r2SCAN+D3(BJ) gives orthorhombic Mo3 Re1 S8 [Pmm2] (under biaxial strain of -2% in the (010) plane) a lattice constant a of 3.099 Å, a b lattice parameter of 12.41 Å, a lattice constant c of 5.389 Å, a mass per unit volume of 5.852 g/cm³, a mean distance to the closest neighbouring atom of 2.382 Å and a minimum first-shell coordination distance d_min of Mo of 2.386 Å. DFT (PBE) gives monoclinic Ge1 Ni1 Pt1 Si1 [Pm] (under biaxial strain of +1.2% in the (001) plane) a lattice constant a of 5.542 Å, a b lattice parameter of 3.597 Å, a lattice constant c of 5.920 Å, a mass per unit volume of 9.976 g/cm³, a mean distance to the closest neighbouring atom of 2.389 Å and a minimum first-shell coordination distance d_min of Pt of 2.447 Å. rev-vdW-DF2 gives trigonal C2 Ge1 Si3 [P3m1] (under 4 GPa pressure) a lattice constant a of 3.005 Å, a lattice constant c of 20.35 Å, a mass per unit volume of 3.776 g/cm³, a mean distance to the closest neighbouring atom of 1.966 Å, a minimum first-shell coordination distance d_min of C of 1.846 Å and a longest C bond length in the first coordination shell of 1.907 Å. DFT (PBE) predicts that orthorhombic O3 Pb1 Rb2 [Cmc2_1] (under biaxial strain of -3% in the (001) plane) has a lattice constant a of 10.82 Å, a b lattice parameter of 7.242 Å, a lattice constant c of 6.219 Å, a mass per unit volume of 5.808 g/cm³, a mean distance to the closest neighbouring atom of 2.338 Å and a minimum first-shell coordination distance d_min of O of 2.041 Å. When O3 Pb1 Rb2 (Cmc21) is measured, a = 10.84, b = 7.49, c = 6.01 Å (on the paper's own axes). When unstrained O3 Pb1 Rb2 (Pnma) is measured, the density is 5.84 g/cm³ (single crystal, X-ray density, X-ray diffraction). r2SCAN+D3(BJ) predicts that monoclinic Mo2 Se3 Te5 W2 [Pm] (under biaxial strain of -1.5% in the (001) plane) has a lattice constant a of 6.049 Å, a b lattice parameter of 3.369 Å, a lattice constant c of 13.94 Å, a mass per unit volume of 8.388 g/cm³, a mean distance to the closest neighbouring atom of 2.637 Å and a minimum first-shell coordination distance d_min of Mo of 2.519 Å. rVV10 predicts that tetragonal Cl6 Pb2 Zn1 [I4/mmm] has a lattice constant a of 4.844 Å, a lattice constant c of 18.71 Å, a mass per unit volume of 5.239 g/cm³ and a mean distance to the closest neighbouring atom of 2.680 Å. DFT (PBE) gives tetragonal Fe9 Ge4 Sr1 [I4/mcm] a lattice constant a of 8.131 Å and a lattice constant c of 11.93 Å. DFT (LDA) gives rhombohedral Al1 As2 B1 [R3m] (uniaxial strain ε = -1.5% along [0001]) a lattice constant a of 3.667 Å, a lattice constant c of 18.22 Å, a mass per unit volume of 4.405 g/cm³, a mean distance to the closest neighbouring atom of 2.158 Å, a minimum first-shell coordination distance d_min of As of 2.044 Å and a longest As bond length in the first coordination shell of 2.421 Å. DFT (PBE) gives fluorite-type NiSi2 (under 4.5 GPa pressure) a lattice constant a of 5.391 Å, a mass per unit volume of 4.869 g/cm³, a mean distance to the closest neighbouring atom of 2.334 Å, a minimum first-shell coordination distance d_min of Si of 2.334 Å, a longest Si bond length in the first coordination shell of 2.334 Å and a volume change of -2.913 %. Experiment gives NiSi2 (cubic, Fm-3m) at ambient pressure a density of 4.83 g/cm³ (298 K). Experiment gives NiSi2 (fluorite, Fm-3m) at ambient pressure a = 5.39 Å. DFT (PBEsol) gives monoclinic Ga1 N4 Sc2 Y1 [C2/m] a lattice constant a of 10.22 Å, a b lattice parameter of 4.542 Å, a lattice constant c of 9.000 Å, a mass per unit volume of 5.396 g/cm³, a mean distance to the closest neighbouring atom of 2.184 Å and a conventional unit cell angle β of 116.2 °. DFT (PBEsol) gives orthorhombic Hg5 S2 Se2 Te1 [Imm2] a lattice constant a of 4.342 Å, a b lattice parameter of 4.342 Å, a lattice constant c of 30.35 Å, a mass per unit volume of 7.849 g/cm³, a mean distance to the closest neighbouring atom of 2.629 Å and a minimum first-shell coordination distance d_min of Hg of 2.570 Å. DFT (PBEsol) gives CdSnO3 [C2/m] (-2.4% biaxial strain in the (100) plane) a lattice constant a of 12.25 Å, a b lattice parameter of 3.179 Å, a lattice constant c of 7.163 Å, a mass per unit volume of 6.952 g/cm³, a mean distance to the closest neighbouring atom of 2.053 Å and a minimum first-shell coordination distance d_min of O of 1.980 Å. In experiments on unstrained CdSnO3 (perovskite type, Pnma), the density is 7.615 g/cm³ (X-ray cell volume).